Calculated properties

PbAs2O6 in P-31m, at the lattice parameters of PbSb2O6
functional: GGA-PBEsol
mean nearest-neighbor separation: 2.025 Å
mean bond length between the As site and its 6 nearest neighbours: 1.946 Å

antifluorite Rb2Te, [001] axis strained uniaxially by -3%
functional: LDA
calculated min. direct gap: 2.142 eV

delafossite CuGaO2 in R-3m, +2% biaxial strain in the (0001) plane
functional: HSE
calculated min. direct gap: 3.690 eV
experiment: unstrained CuGaO2 (Pna21): band gap 1.47 eV (powder, diffuse reflectance absorption edge)

Fe in Fm-3m
functional: GGA-PBEsol
remark: doubtful
bulk modulus K: 320 GPa
experiment: Fe (Im-3m): bulk modulus 168 GPa (293 K)

wurtzite MgTe in P6_3mc
functional: GGA-PBE
effective mass of electrons: 0.18 m₀

half-Heusler TiCoSb in F-43m
functional: PET-OMAD-S (machine-learned potential)
average volume per atom: 16.4 Å³ per atom

TiNiGe half-Heusler
functional: LDA
effective mass of electrons: 0.87 m₀

rock-salt KCl in Fm-3m
functional: PBEsol+D3(BJ)
average volume per atom: 28.6 Å³ per atom
experiment: volume 31.08 Å³/atom (298 K, diffraction)